## GaP, +2.4% biaxial strain in the (001) plane
PBE+D3(BJ) results
volume: 21.1 Å³/atom
experimental value: unstrained GaP (F-43m): volume = 20.24 Å³/atom (diffraction)

## YPt2 in Fd-3m, cubic
r²SCAN results
volume: 18.6 Å³/atom
experimental value: volume = 18.12 Å³/atom (diffraction)

## B2 PdBe
GGA-PBE results
volume: 11.3 Å³/atom
experimental value: volume = 11.13 Å³/atom (diffraction)

## WNbCSi in P3m1, trigonal
PET-MAD-S 1.6 (machine-learned potential) results
volume: 13.1 Å³/atom

## Li3In2 in R-3m
GGA-PBE results
volume: 19.4 Å³/atom
experimental value: volume = 19.18 Å³/atom (diffraction)

## akimotoite (MgSiO3) in R-3, rhombohedral, at 3 GPa
PET-OMAD-S (machine-learned potential) results
volume: 8.7 Å³/atom
experimental value: MgSiO3 (R-3) at ambient pressure: volume = 8.75 Å³/atom (diffraction)

## α-NaN3
PET-OMat-S (machine-learned potential) results
volume: 15.1 Å³/atom

## tetragonal Pt2Si, +2.25% uniaxial strain along [100]
GGA-PBEsol results
volume: 15.4 Å³/atom
experimental value: unstrained Pt2Si (I4/mmm): volume = 15.49 Å³/atom (diffraction)

## alpha-Mg3Sb2, at 4 GPa
PET-MAD-S 1.6 (machine-learned potential) results
volume: 24.2 Å³/atom
experimental value: Mg3Sb2 (P-3m1) at ambient pressure: volume = 26.18 Å³/atom (diffraction)

## hexagonal LiO in P63/mmc
AM05 results
volume: 8.2 Å³/atom
experimental value: volume = 8.37 Å³/atom (diffraction)

## NbW2CN2 in P-6m2, hexagonal
PET-OMat-S (machine-learned potential) results
volume: 10.7 Å³/atom

## Li2MgAg3 in P-3m1, trigonal
PET-OMAD-S (machine-learned potential) results
volume: 16.0 Å³/atom

## fcc Ca in Fm-3m, -1% biaxial strain in the (111) plane
GGA-PBEsol results
volume: 40.0 Å³/atom
experimental value: unstrained Ca (Fm-3m): volume = 43.34 Å³/atom (diffraction)

## Pb2NH in R-3m
LDA results
volume: 16.3 Å³/atom

## CsAu in Pm-3m, cubic, -1.2% uniaxial strain along [001]
MACE-MPA-0 (machine-learned potential) results
volume: 41.9 Å³/atom
experimental value: unstrained CsAu (Pm-3m): volume = 38.71 Å³/atom (diffraction)

## ordered Ga0.75Al0.25Sb in P-43m, cubic
LDA results
volume: 27.8 Å³/atom